Formula; Space group; System; lab value; Theory; Volume [Å³/atom]
GaB₂NAs₂; P3m1; external pressure of 3 GPa; -; HSE06 hybrid DFT; 12.8
NiAs-type MgTe; P6₃/mmc; -; MgTe (P63mc): volume = 33.00 Å³/atom (diffraction); r2SCAN+SOC; 26.3
MgHfN2; R-3m; at 10 GPa; -; HSE06 hybrid DFT; 10.6
BaCaLa2Ir; P4/mmm; -; -; r2SCAN meta-GGA; 38.6
Ga₂Al₃P₃As₂; R3m; under biaxial strain of +0.5% in the (0001) plane; -; GFN1-xTB (tight binding); 22.2
HfTe2; R-3m; -; -; DFT-LDA; 28.4
Cs₃RbPd₂Te₄; C2; -; -; PET-OMat-S (machine-learned potential); 38.9
WCu₅; R32; -; -; HSE06 hybrid DFT; 12.7
Zn₃InGaS₆; R3m; -; -; r2SCAN+D3(BJ); 20.2
Zr₂CN₄; P3̄m1; -; -; PET-MAD-S 1.6 (machine-learned potential); 12.6
HfW₂SiC₄; P3m1; -; -; WC; 12.9
BeO₂; Pa3̄; under biaxial strain of +1% in the (001) plane; -; r2SCAN meta-GGA; 6.6
RbK₂TlCl₄; P2/m; -; -; SevenNet-l3i5 (machine-learned potential); 34.4
Zr₃Mo; Immm; -; -; DFT-LDA; 19.7
CrB-type YGe; Cmcm; -; -; PET-OMAD-S (machine-learned potential); 22.0
Cu4ZrS4; I-42m; -0.8% biaxial strain in the (110) plane; -; DFT (PBEsol); 17.6